First-principles data

crystal; symmetry; system; functional; remark; conduction band minimum below the vacuum level [eV]; experiment
Li2SnN2; P-3m1; (11-20) surface, 9.8 Å film; revPBE+D3(BJ); -; 3.4; -
Ge2 Sb2 Se5; P-3m1; 2D form, 2-layer stack; LDA; -; 5.0; -
ordered W0.5Mo0.5Se2; Cc; 2D form, 2-layer stack; LDA; doubtful; 4.1; -
O1 S1 Sn1; P213; (0 0 1) facet, 5.7-Å-thick slab; PBE; -; 5.4; -
ordered Si1.5Ge0.5C; Imm2; (1 0 0) facet, 9.4-Å-thick slab; PBEsol; -; 4.8; -
WZ InAs; -; (11-20) facet, 10.7-Å-thick slab; HSEsol; -; 4.1; InAs (cubic, F-43m): electron affinity = 4.9 eV
In1 Li1 O2; I41/amd; (1 0 0) facet, 8.7-Å-thick slab; HSE06@PBE; -; 3.4; -
Se1 Sn1; -; slab model of the (001) surface, thickness ≈ 12 Å; LDA; -; 4.0; -
Cd2 S4 Se1 Zn3; R3m; (11-20) facet, 6.0-Å-thick slab; PBE; -; 3.9; -
Bi3 Sb1 Se1 Te5; Cm; 2D form, 1-layer-thick film; PBE+D3(BJ); doubtful; 4.3; -
orthorhombic GeS; -; 2D form, 5-layer stack; PBE+rVV10L; -; 3.7; GeS (Pnma): electron affinity = 4.11 eV (photoemission ionisation energy minus band gap)
As1 In3 P1 Sb1; Imm2; (0 1 0) facet, 8.9-Å-thick slab; HSE06; -; 3.8; -
ordered Sb2Se1.5Te1.5; C2/m; (0 1 0) facet, 8.3-Å-thick slab; PBEsol; -; 4.1; -
W2Se3Te; C2/m; sheet, 2 layers; PBE+D3(BJ); -; 4.0; -
Bi1 Sb1 Te3; R3m; 2D form, 3-layer stack; HSE06@PBE; doubtful; 4.3; -
CdHgSe2; P3m1; (11-20) surface, 8.7 Å film; revPBE+D3(BJ); -; 4.3; -